Calculated properties

formula & space group & case & theory & remark & result & experiment \\
\hline
tetradymite-type Bi2Te2Se & R-3m & +5.4% shear strain between [11-20] and [1-100] & rVV10 & - & minimum optical phonon frequency ω_min at the Γ point (imaginary modes negative) 33.67 cm-1 & - \\
AuCu5Sn2 & I4/mmm, No. 139 & at the lattice parameters of AuCu5Ga2 & DFT (r2SCAN) & - & phonon-limited in-plane resistivity ρab at 300 K 4.547 μΩ-cm; phonon-limited resistivity along the c axis at 300 K 4.887 μΩ-cm; EPC constant λ 0.230; electron MFP at 300 K 19.80 nm & - \\
calcium thioaluminate & P-42m, No. 111 & - & HSE12 & - & minimum optical phonon frequency ω_min at the Γ point (imaginary modes negative) 101.7 cm-1 & - \\
Ti3Mg5 & Pmmm & - & AM05 & doubtful: it includes the strain energy of another functional's geometry & enthalpy of formation 0.20 eV per atom & - \\
GeSi7 & Amm2, No. 38 & - & PET-OMAD-S (machine-learned potential) & - & θD from elastic constants 512.2 K & - \\
MgLu2SnO6 & R-3, No. 148 & at the lattice parameters of MgLa2SnO6 & DFT (LDA) & - & minimum optical phonon frequency ω_min at the Γ point (imaginary modes negative) 119.0 cm-1; average ε∞ 4.178; directionally averaged long-wavelength refractive index 2.044; optical birefringence (extraordinary minus ordinary) -0.038 & - \\
Sc2HfPt2 & P-3m1, No. 164 & - & DFT (PBEsol) & - & DOS within ~0.2 eV of EF 0.598 states/eV per atom; Hill shear modulus 48.19 GPa; Young's modulus E in the Hill approximation 129.0 GPa; elastic tensor component C11 202.9 GPa; elastic tensor component C12 106.0 GPa; elastic tensor component C13 101.9 GPa & - \\
powellite (calcium molybdate) & - & +2% axial strain along [001] at fixed cross-section & DFT (PBEsol) & - & theoretical bandgap 3.39 eV & unstrained CaMoO4 (I41/a): band gap = 4.76 eV (single crystal, optical absorption edge) \\
Zn5S2SeTe2 & R3m & - & AK13 & - & average ε∞ 5.888; directionally averaged long-wavelength refractive index 2.427 & - \\
V3Ni2 & I4/mmm & +1% uniaxial strain along [001] & DFT (r2SCAN) & - & DOS within ~0.2 eV of EF 0.859 states/eV per atom; strain energy 1.151 meV per atom; uniaxial normal stress (compression negative) 3.083 GPa & - \\
Pb2SnS3 & Immm, No. 71 & - & SCAN & - & enthalpy of formation -0.55 eV per atom & - \\
Fe6MnPdB4 & Amm2 & - & PET-OMat-S (machine-learned potential) & - & V/N 9.5 Å³/atom & - \\